crystal, symmetry, case, functional, remark, result, observed
Sc4AlN5, R-3m, -, PBEsol, -, heat of formation -1.91 eV per atom, -
low-temperature Mn4Al11, -, (100)-plane biaxial strain: +2.4%, PET-OMat-S (machine-learned potential), -, cell volume per atom 14.5 Å3/atom, unstrained Mn4Al11 (P-1): volume 14.45 Å³/atom (diffraction)
antifluorite magnesium methanide, -, -3.6% axial strain along [001] at fixed cross-section, r²SCAN+D4, -, hole effective mass (harmonic mean over directions) 0.432 m_e; elastic strain energy 17.26 meV/atom; uniaxial stress (tension positive) -11.94 GPa, -
zinc-blende ZnS, -, (111)-plane biaxial strain: -1%, LDA, -, elastic strain energy 2.030 meV/atom; average of the two in-plane principal stresses (tension taken as positive) -1.764 GPa, -
magnesium germanium nitride (MgGeN2), P3m1, -, LDA, -, elastic constant C33 283.8 GPa; elastic constant C44 52.85 GPa; VRH Poisson's ratio 0.281; isotropic aggregate V_P 7.308 km s⁻¹; polycrystalline shear wave velocity 4.035 km s⁻¹; Debye temperature from elastic constants 586.3 K, -
Fe6GaSn, P-6m2, pressure: 2.5 GPa, PBE, -, net magnetization 1.64 μ_B/atom, -
Cs2AgYCl6, Fm-3m, +4.5% axial strain along [001] at fixed cross-section, HSE06@PBE, -, calculated band gap E_g 5.21 eV, -
In2GaAlS6, Cm, (010)-plane biaxial strain: +3%, PBE, -, calculated E_g (direct) 1.527 eV, -
Cd2Hg2S3Se, P3m1, -, PBE0, -, calculated band gap E_g 1.41 eV, -
Ga4P3As, Amm2, +2.25% uniaxial deformation along [100], PBEsol, -, a 3.974 Å; b-axis lattice constant 7.766 Å; c 10.87 Å; density ρ 4.424 g cm⁻³; average nearest-neighbor distance ⟨d_NN⟩ 2.368 Å; minimum distance from P to its nearest neighbors 2.352 Å, -
CuAu-ordered AlGaAs2, -, -, PET-OMAD-S (machine-learned potential), -, lowest optical-branch frequency at the BZ center (negative for an imaginary mode) 78.48 cm^-1, -
SnPb5C4Ge2, P3m1, -, optB86b-vdW, -, heat of formation 1.02 eV per atom, -
KGaCl2Br2, C2/m, -, LDA, -, cell volume per atom 25.3 Å3/atom, -
ZrHf3Si4, Pmmm, -, PBE, doubtful: it includes the strain energy of another functional's geometry, heat of formation -0.48 eV per atom, -
Y2Ga2AlInN6, P1, -0.75% uniaxial deformation along [001], HSE06@PBE, -, calculated E_g (direct) 3.648 eV, -
Ba2SrCo3O6, P6_322, -, PBE+U, -, cell volume per atom 18.4 Å3/atom, -
NaLi3H4, Pmmm, -, mBJ, doubtful, hole effective mass (harmonic mean over directions) 1.134 m_e, -
GeSi3C6, R3m, -, LDA, doubtful: it includes the strain energy of another functional's geometry, heat of formation 0.67 eV per atom, -
SrSn3, Pm-3m, -, MS2, doubtful: it includes the strain energy of another functional's geometry, heat of formation -0.44 eV per atom, -
Pb2TiSnO6, P4/mmm, -, SCAN, -, cell volume per atom 12.8 Å3/atom, -
copper (Cu), -, -, r2SCAN, -, cell volume per atom 11.5 Å3/atom, volume 11.81 Å³/atom (diffraction)
SiGe, P6_3/mmc, -, LAK, -, calculated E_g (direct) 1.354 eV, -
NbAl, Cmmm, -, PBEsol, -, lowest optical-branch frequency at the BZ center (negative for an imaginary mode) 171.1 cm^-1, -
Lu8Te, P-62m, -2% uniaxial strain along [11-20], r²SCAN+SOC, -, calculated band gap E_g 0.00 eV, -